{"compound": "Co8SiN", "space_group": "P-42m", "method": "DFT-PBEsol", "mean atomic volume [Å^3/atom]": 11.3}
{"compound": "MgPb", "space_group": "P4/mmm", "system": "+3.6% biaxial strain in the (001) plane", "method": "DFT (LDA)", "mean atomic volume [Å^3/atom]": 24.9}
{"compound": "Zr3VS8", "space_group": "P2/m", "method": "PBE+D3(BJ)", "mean atomic volume [Å^3/atom]": 20.3}
{"compound": "beta-brass (CuZn)", "space_group": "Pm-3m", "method": "DFT (LDA)", "mean atomic volume [Å^3/atom]": 11.9, "observed": "volume 12.77 Å³/atom (diffraction)"}
{"compound": "BaAl2SnO6", "space_group": "R32", "system": "at 4.5 gigapascals", "method": "PET-OMAD-S+D3(BJ) (machine-learned potential)", "mean atomic volume [Å^3/atom]": 10.5}
{"compound": "PdNi6Cu2Sn3", "space_group": "P-3m1", "system": "(0001) biaxial strain, ε = -3%", "method": "PET-OMat-S (machine-learned potential)", "mean atomic volume [Å^3/atom]": 13.1}
{"compound": "Cs3TaO8", "space_group": "I-42m", "method": "DFT-PBEsol", "mean atomic volume [Å^3/atom]": 18.6}
{"compound": "RuRhCo2", "space_group": "P3m1", "method": "PET-OMat-S (machine-learned potential)", "mean atomic volume [Å^3/atom]": 12.6}
{"compound": "Cd2STe", "space_group": "Cm", "method": "Stillinger-Weber (force field)", "mean atomic volume [Å^3/atom]": 29.1}
{"compound": "B2 CoFe", "space_group": "Pm-3m", "system": "ε_[001] = +2.4%, uniaxial", "method": "DFT-PBE", "mean atomic volume [Å^3/atom]": 11.7, "observed": "unstrained CoFe (Pm-3m): volume 11.66 Å³/atom (diffraction)"}
{"compound": "Pb2ZrTiO6", "space_group": "Pmm2", "system": "(010) biaxial strain, ε = +1.2%", "method": "PET-MAD-S 1.6 (machine-learned potential)", "mean atomic volume [Å^3/atom]": 14.0}
{"compound": "FeCo3", "space_group": "P4/mmm", "system": "+2% biaxial strain in the (100) plane", "method": "MEAM (force field)", "mean atomic volume [Å^3/atom]": 11.6}
{"compound": "ScAlN2", "space_group": "P4/mmm", "method": "DFT-PBEsol", "mean atomic volume [Å^3/atom]": 9.9}
{"compound": "InSc3N4", "space_group": "Pmm2", "system": "(001) biaxial strain, ε = +1%", "method": "DFT-PBE", "mean atomic volume [Å^3/atom]": 14.0}
{"compound": "RbNbF3", "space_group": "Pm-3m", "system": "at 16 gigapascals", "method": "PET-MAD-S 1.6 (machine-learned potential)", "mean atomic volume [Å^3/atom]": 13.7}
{"compound": "3C-SiC", "space_group": "F-43m", "system": "(001) biaxial strain, ε = +4.5%", "method": "GFN1-xTB (tight binding)", "mean atomic volume [Å^3/atom]": 11.8, "observed": "unstrained SiC (F-43m): volume 10.35 Å³/atom (diffraction)"}
{"compound": "NbPdSi2", "space_group": "Pmma", "method": "DFT-PBEsol", "mean atomic volume [Å^3/atom]": 14.7}
{"compound": "MgTiO3", "space_group": "P4mm", "system": "at 15 GPa", "method": "rigid-ion Morse (force field)", "remark": "doubtful: it relaxed to a cell whose proportions differ from the given one's by over 8%", "mean atomic volume [Å^3/atom]": 10.5, "observed": "MgTiO3 (R-3) at ambient pressure: volume 10.25 Å³/atom (diffraction)"}
{"compound": "fluorite-type Al2Cu", "system": "at 10 gigapascals", "method": "DFT-PBE", "mean atomic volume [Å^3/atom]": 15.0, "observed": "Al2Cu (I4/mcm) at ambient pressure: volume 14.96 Å³/atom (diffraction)"}
{"compound": "PtCoNiAl", "space_group": "P4mm", "method": "DFT-PBEsol", "mean atomic volume [Å^3/atom]": 12.1}
{"compound": "La5ScO9", "space_group": "R3", "method": "MACE-MPA-0 (machine-learned potential)", "mean atomic volume [Å^3/atom]": 16.2}
{"compound": "Cd3ZnS2Se2", "space_group": "Pm", "method": "Stillinger-Weber (force field)", "mean atomic volume [Å^3/atom]": 25.0}
{"compound": "WMoSe4", "space_group": "Pmmn", "system": "ε_[010] = -0.5%, uniaxial", "method": "PBE+D3(BJ)", "mean atomic volume [Å^3/atom]": 19.7}
{"compound": "Sr2SnTiO6", "space_group": "P4/mmm", "method": "SevenNet-0 (machine-learned potential)", "mean atomic volume [Å^3/atom]": 13.1}